First-principles data

[HSE03] Ba2CoMoO6 (Fm-3m), at 5 GPa: computed bandgap = 0.00 eV
[GGA-PBEsol] ScIn₂AlO₆ (R3, no. 146): unit-cell parameter a = 5.289 Å, lattice constant c = 14.00 Å, mass per unit volume = 5.840 g cm⁻³, average nearest-neighbor distance = 1.988 Å
[LAK] TaVCrC (P3̄m1, no. 164), 6 GPa: computed bandgap = 0.00 eV
[HSE] Nb₂O₅ (niobium pentoxide) (I4/mmm, no. 139): computed bandgap = 2.36 eV [measured: Nb2O5 (phase not stated): band gap 3.4 eV (n-type)]
[r²SCAN] cubic perovskite potassium zinc fluoride (Pm3̄m, no. 221), under uniaxial strain of -1.6% in the [001] direction: lowest zone-centre optic mode frequency (negative when imaginary) = 133.8 cm-1, direction-averaged optical dielectric constant = 2.274, direction-averaged n(0) = 1.508, linear birefringence (e-ray index minus o-ray index) = -0.001 [measured: unstrained KZnF3 (Pm-3m): electronic permittivity 2.17 (single crystal, infrared reflectivity at room temperature), refractive index 1.53 (at 589 nm)]
[LAK] MoCo3GeSi3 (R3), at 4 GPa (remark: doubtful: the average over energy may be far from the value at the Fermi level itself, and can even change the other way): mean density of states in a window of roughly ±0.2 eV centred on E_F = 0.679 states/eV per atom
[DFT-LDA] Ga3AlO6 (R32): computed bandgap = 3.22 eV [measured: Al0.5Ga1.5O3 (alloy, monoclinic beta, C2/m): band gap 5.15 eV (film, XPS energy loss onset)]
[GGA-PBEsol] TaHfC₂ (P4/mmm, no. 123), in the unit cell of TaNbC₂: lowest zone-centre optic mode frequency (negative when imaginary) = 172.8 cm-1
[rVV10] NbTi (Pm-3m): volume = 17.7 Å³ per atom
[DFT-LDA] AgCrP₂Se₆, 2D sheet: ionisation energy = 5.45 eV
[r²SCAN] GaAl3O6 (R3): computed bandgap = 5.33 eV [measured: GaAl3O6 (alloy, R-3c): band gap 7.88 eV (film, XPS energy-loss onset)]
[GFN1-xTB (tight binding)] B20 cobalt monosilicide (P2₁3, no. 198), +1.5% equibiaxial strain in (001): volume = 11.7 Å³ per atom
[GFN1-xTB (tight binding)] WSSe (R3m, no. 160): compression modulus = 61 GPa
[HSE] rhombohedral chromium tribromide: highest spin moment of any atom = 2.958 μ_B [measured: ordered moment 2.74 μB (for Cr, extrapolated to 0 K, by neutron diffraction, on a powder)]
[GGA-PBE] TaRu₃N₄ (P3̄m1, no. 164): mass per unit volume = 10.29 g cm⁻³, average nearest-neighbor distance = 2.090 Å, unit-cell parameter a = 2.985 Å, lattice constant c = 11.30 Å, ⟨d⟩ from the Ru site to its 6 NNs = 2.288 Å
[GGA-PBEsol] ordered Hf₀.₅Zr₀.₅SiO₄ (I4̄m2, no. 119), 6 GPa: volume = 10.6 Å³ per atom
[GGA-PBEsol] La3ScO6 (R3), -0.8% biaxial strain in the (0001) plane: strain energy per atom = 1.770 meV atom⁻¹, average in-plane stress (tensile positive) = -1.897 GPa
[GGA-PBE] Pb₂Ir₂O₅ (P4/mmm, no. 123): mean density of states in a window of roughly ±0.2 eV centred on E_F = 0.813 states/eV per atom, degree of spin polarisation around E_F = -6.96 %, highest spin moment of any atom = 0.388 μ_B
[GGA-PBEsol] GaAl2PAs2 (P3m1), at 1 GPa (remark: without LO-TO splitting): highest phonon wavenumber at q = 0 (without LO–TO splitting) = 427 cm-1
[revPBE] HfSe₂ (hafnium diselenide), 2D sheet: direction-averaged hole mass m_h (harmonic mean) = 0.161 m0
[GGA-PBEsol] W4MoCAs4 (P3m1): volume = 14.7 Å³ per atom
[DFT-LDA] ordered Sn₀.₅Ge₀.₂₅Si₀.₂₅ (P4̄m2, no. 115): volume = 27.0 Å³ per atom
[PBE+U] Zn₃B₂VO₈ (Pmc2₁, no. 26): highest spin moment of any atom = 1.070 μ_B
[GGA-PBE] BiSBr (bismuth sulfobromide), 2D sheet: ionisation energy = 6.58 eV